{"compound": "Ir₃Au", "space_group": "R-3m", "system": "-1% (0001) biaxial strain", "method": "r2SCAN+SOC", "mean density of states in a window of roughly ±0.2 eV centred on E_F [states/eV per atom]": 0.892, "Fermi velocity averaged over the Fermi surface [10⁵ m/s]": 4.881}
{"compound": "Rb2TeBr4I2", "space_group": "C2/m", "method": "DD-r2SCANH", "calculated band gap [eV]": 2.97}
{"compound": "CdSiN₂", "space_group": "I-42d", "method": "RPA@r2SCAN", "E_f [eV per atom]": -0.66}
{"compound": "Ti₂Al", "space_group": "P6₃/mmc", "method": "DFT-HSE06", "V/N [Å³ per atom]": 16.3}
{"compound": "RbCs2P", "space_group": "Fm-3m", "method": "DFT (LDA)", "remark": "doubtful: the gap is so narrow that the bands may be inverted", "hole effective mass m_h* harmonically averaged over directions [m_0]": 0.852}
{"compound": "Hg5S2Se2Te", "space_group": "I-4m2", "method": "DFT-PBEsol", "bulk elastic modulus [GPa]": 52}
{"compound": "Ba₂LaRuO₆", "space_group": "R-3", "system": "+1% uniaxial strain parallel to [11-20]", "method": "PET-OMat-S (machine-learned potential)", "remark": "not the ground state", "lowest Γ-point phonon frequency excluding acoustic modes (imaginary reported as negative) [cm-1]": 27.20}
{"compound": "Ti₂Bi", "space_group": "I4/mmm", "system": "+1% (100) biaxial strain", "method": "DFT-r2SCAN", "lattice parameter c [Å]": 14.41, "ρ [g cm⁻³]": 8.201, "average distance from each atom to its closest neighbor [Å]": 2.927, "smallest first-neighbour distance of bismuth [Å]": 2.927, "distance from Bi to its farthest first-shell neighbor [Å]": 2.980, "perpendicular strain ε_⊥ along the (100) normal [%]": -1.435}
{"compound": "ordered Zr₀.₅Ti₀.₅Au₄", "space_group": "P4/m", "method": "DFT-r2SCAN", "lowest Γ-point phonon frequency excluding acoustic modes (imaginary reported as negative) [cm-1]": 49.94}
{"compound": "SnGe₂SiS₈", "space_group": "P-4", "system": "at the lattice parameters of SnGe₂SiSe₈", "method": "sX-LDA", "calculated smallest direct gap [eV]": 3.017}
{"compound": "CaSn2S3", "space_group": "P-3m1", "method": "MS0", "hole effective mass m_h* harmonically averaged over directions [m_0]": 0.212}
{"compound": "Pd₂HgCu₃", "space_group": "P4/mmm", "method": "DFT-HSE06", "remark": "without LO-TO splitting", "maximum zone-center phonon frequency (no LO-TO splitting) [cm-1]": 200}
{"compound": "Sr₂Ir₂AlSi", "space_group": "P4mm", "method": "DFT-HSE06", "stiffness matrix element C33 [GPa]": 28.81, "stiffness matrix element C44 [GPa]": 31.36, "Poisson's ratio (Hill)": 0.159, "longitudinal wave velocity of the polycrystalline aggregate [km s⁻¹]": 3.697, "speed of sound (shear waves, polycrystal) [km s⁻¹]": 2.353, "θ_D^el [K]": 267.8}
{"compound": "LaMoN₂", "space_group": "P4/mmm", "method": "DFT-HSE06", "calculated band gap [eV]": 0.00}
{"compound": "MoP", "space_group": "P6₃/mmc", "measured": "MoP (P-6m2): volume = 14.35 Å³/atom (diffraction)", "method": "DFT-r2SCAN", "V/N [Å³ per atom]": 14.4}
{"compound": "TaNb₂Mo", "space_group": "Immm", "method": "DFT-PBEsol", "mean density of states in a window of roughly ±0.2 eV centred on E_F [states/eV per atom]": 0.926, "Fermi velocity averaged over the Fermi surface [10⁵ m/s]": 4.913, "isotropic shear modulus μ (Hill approximation) [GPa]": 57.58, "Hill-averaged Young's modulus [GPa]": 158.4, "Drude plasma energy ħω_p averaged over directions [eV]": 7.001, "direction-averaged resistivity scaling figure of merit (ρ_0λ) [10⁻¹⁶ Ω m²]": 6.399}
{"compound": "ScPtAl", "space_group": "P-62m", "method": "HISS+SOC", "mean density of states in a window of roughly ±0.2 eV centred on E_F [states/eV per atom]": 0.483}
{"compound": "InAl₂NP₂", "space_group": "I-4m2", "method": "DFT-PBEsol", "electron effective mass m* [m_0]": 0.08}
{"compound": "Mg₃Mn₂HgSe₆", "space_group": "P3m1", "method": "DFT-HSE06", "remark": "not the ground state", "magnetic moment per atom [μB/atom]": 0.83}
{"compound": "Ga₃Al₂NSb₄", "space_group": "R3m", "method": "HISS", "mean density of states in a window of roughly ±0.2 eV centred on E_F [states/eV per atom]": 0.077}
{"compound": "Pd₃HgO₆", "space_group": "Cmmm", "method": "HISS", "calculated band gap [eV]": 1.75}
{"compound": "PdAu2Zn2", "space_group": "R-3m", "system": "at 4.5 GPa", "method": "DFT-r2SCAN", "remark": "without LO-TO splitting", "maximum zone-center phonon frequency (no LO-TO splitting) [cm-1]": 190}
{"compound": "AuCuAl₂Se₄", "space_group": "I-4", "method": "rev-vdW-DF2", "V/N [Å³ per atom]": 23.4}
{"compound": "CaPdO₃", "space_group": "P6₃22", "method": "DFT-PBEsol", "E_f [eV per atom]": -1.59}